Ba3SrMo2O9 [P-3m1] | hybrid DFT (HSE06) | size of the largest magnetic moment inside any molybdenum atomic sphere 0.45 Bohr magnetons
CuMgF4 [I4/mcm] | hybrid DFT (HSE06) | size of the largest magnetic moment inside any copper atomic sphere 0.82 Bohr magnetons
V$_2$Ce$_3$N$_6$ [I4/mmm] | hybrid DFT (HSE06) | size of the largest magnetic moment inside any cerium atomic sphere 0.88 Bohr magnetons
VCu$_2$Ra$_2$F$_{12}$ [P$\bar{1}$] | hybrid DFT (HSE06) | size of the largest magnetic moment inside any copper atomic sphere 0.81 Bohr magnetons | size of the largest magnetic moment inside any vanadium atomic sphere 0.77 Bohr magnetons
PtMnI$_6$ [P$\bar{3}$1m] | hybrid DFT (HSE06) | size of the largest magnetic moment inside any manganese atomic sphere 4.58 Bohr magnetons
FeMgBiO$_5$ [P2$_1$/c] | hybrid DFT (HSE06) | size of the largest magnetic moment inside any iron atomic sphere 3.89 Bohr magnetons | size of the largest magnetic moment inside any oxygen atomic sphere 0.16 Bohr magnetons
C24H40CoN2Si2 [P-1] | hybrid DFT (HSE06) | size of the largest magnetic moment inside any cobalt atomic sphere 0.89 Bohr magnetons
MnSnTeO6 [P321] | hybrid DFT (HSE06) | size of the largest magnetic moment inside any manganese atomic sphere 4.25 Bohr magnetons [experimental value: ordered moment 5.1 μB (chiral trigonal, MnSb2O6 type, for Mn, 3 K, neutron powder diffraction)]